First-principles data

r2SCAN gives Cd4P2Se in P-6m2 (on the lattice of Cd4As2Se) a mean distance to the nearest neighbour of 2.555 Å and a mean distance from the P site to its 4 nearest neighbours of 2.595 Å.
PBEsol gives CaF2 in Fm-3m (-0.5% biaxial strain in the (001) plane) a computed smallest direct gap of 7.207 eV. In the lab, unstrained CaF2 (Fm-3m) shows a smallest direct gap of 12.1 eV (far-UV reflectance).
PBE predicts that ordered Sn0.25Si0.75O2 in Pmm2 has a computed band gap of 3.09 eV.
PET-MAD-S 1.6 (machine-learned potential) gives Sn5ZnSe6 in R3 a lowest optical phonon at the zone centre (negative if imaginary) of -58.16 cm⁻¹.
PBE predicts that Ag2Co2AlGaO6 in Pmm2 (spin-restricted) has a density of states within about 0.4 eV of the Fermi level of 0.465 states/eV per atom and an energy relative to the ferromagnetic start of 457.2 meV per Co atom.
r2SCAN gives silver orthovanadate in P-1 ((001) plane strained biaxially by +1%) a lattice constant a of 5.036 Å, a lattice constant b of 5.677 Å, a lattice constant c of 9.474 Å, a density of 6.241 g/cm³, a mean distance to the nearest neighbour of 1.914 Å and a shortest distance from Ag to its first shell of neighbours of 2.154 Å.
PBEsol predicts that CdMn2ZnTe4 in Cm ((001) plane strained biaxially by +2%) has a largest spin moment on one atom of 4.281 μB, an energy relative to the unstrained cell of 3.646 meV/atom and a mean in-plane stress, positive in tension of 1.006 GPa.
rSCAN predicts that Li7Mn4IrO12 in C2 has a net moment of 0.58 μB/atom.
HSE06 gives an atomically thin sheet of ordered WS1.5Se0.5 (under an in-plane biaxial strain of +1%) a computed smallest direct gap of 2.124 eV.
PBEsol predicts that HfTaNb4N6 in Pm (uniaxial strain ∥ [010]: -3.6%, transverse dimensions constant) (remark: doubtful: it relaxed to a cell whose proportions differ from the given one's by over 8%) has a density of states within about 0.4 eV of the Fermi level of 0.271 states/eV per atom, an energy relative to the unstrained cell of 28.76 meV/atom and a uniaxial stress, positive in tension of -24.86 GPa.
PBEsol predicts that beta-cobalt has a net moment of 1.62 μB/atom. Experimentally, Co (Fm-3m) has a saturation moment per atom of 1.7 μB (fcc, approximate value).
PBEsol predicts that SrCaZrVO6 in Pmmm has a computed band gap of 0.00 eV.
PBEsol gives ordered ZnS0.5Se0.5 in P-4m2 an energy of formation of -0.74 eV/atom.
r2SCAN gives C15 TaV2 in Fd-3m a volume of 14.9 Å³/atom. Experimentally, it has a volume of 15.29 Å³/atom (diffraction).
PBE predicts that La2FeScO6 in R-3 has a volume of 12.6 Å³/atom.
PET-OMAD-S (machine-learned potential) predicts that AgCuN in Cmce (remark: doubtful: it relaxed to a cell whose proportions differ from the given one's by over 8%; without LO-TO splitting) has a top optical phonon of 670 cm-1.
SevenNet-0 (machine-learned potential) predicts that CdSc2O4 in Fd-3m has a lowest optical phonon at the zone centre (negative if imaginary) of 113.6 cm⁻¹.
PBE predicts that GeSi2N4 in R3m (-1.5% uniaxial deformation along [0001]) has a lattice constant a of 5.630 Å, a lattice constant c of 13.63 Å, a density of 4.920 g/cm³, a mean distance to the nearest neighbour of 1.852 Å, a shortest distance from Si to its first shell of neighbours of 1.803 Å and a longest distance from Si to its first shell of neighbours of 1.939 Å.
LDA gives Ti2NbS2Se4 in P3m1 a density of states within about 0.2 eV of the Fermi level of 0.426 states/eV per atom.
r2SCAN gives polar orthorhombic zirconium oxide (remark: doubtful) a mean electron mass of 2.04 m_e.
vdW-DF-C09 predicts that CdCl2-type cobalt dichloride in R-3m (+0.8% uniaxial deformation along [11-20]) has a net moment of 1.00 μB/atom.
vdW-DF-cx predicts that YAl7N8 in P4/mmm (at 1.5 GPa) has a computed band gap of 0.32 eV.
SevenNet-l3i5 (machine-learned potential) predicts that ZrHf3Si8 in Amm2 has a volume of 16.5 Å³/atom.
GFN1-xTB (tight binding) predicts that TiO2 in Pnma (remark: doubtful: it relaxed to a cell whose proportions differ from the given one's by over 8%) has a volume of 14.8 Å³/atom. As measured, TiO2 (P42/mnm) has a volume of 10.38 Å³/atom (diffraction).
mBJ gives Pb2P2S7 in C2 (+1% uniaxial strain along [001], other dimensions held) a computed band gap of 2.49 eV.
PBEsol predicts that tungsten diphosphide in Cmc2_1 (shear strain of +3.6% between the [010] and [001] directions) has a mean distance to the nearest neighbour of 2.262 Å, a shortest distance from W to its first shell of neighbours of 2.450 Å and a longest distance from W to its first shell of neighbours of 2.515 Å.
LDA predicts that γ-TiCu in P4/nmm (at 3 GPa) has a density of states within about 0.2 eV of the Fermi level of 0.564 states/eV per atom and a mean Fermi velocity of 3.980 10⁵ m/s.
PBEsol gives YVAs2 in P4/mmm ((001) plane strained biaxially by +3%) a volume of 21.4 Å³/atom.
PBE predicts that Ba2SrSn3O9 in P4/mmm has an energy of formation of -2.16 eV/atom.
PBE+D4 predicts that ordered Mg0.75Zn0.25O in P3m1 ((11-20) plane strained biaxially by +1.5%) has a mean electron mass of 0.31 m_e.
r2SCAN gives Pb2GeGa5 in P3m1 a density of 6.923 g/cm³, a mean distance to the nearest neighbour of 2.628 Å, a lattice constant a of 4.083 Å, a lattice constant c of 13.88 Å and a mean distance from the Pb site to its first shell of neighbours of 3.206 Å.
HSE06 gives K3Ta2NbS9 in P4/mmm a computed band gap of 0.00 eV.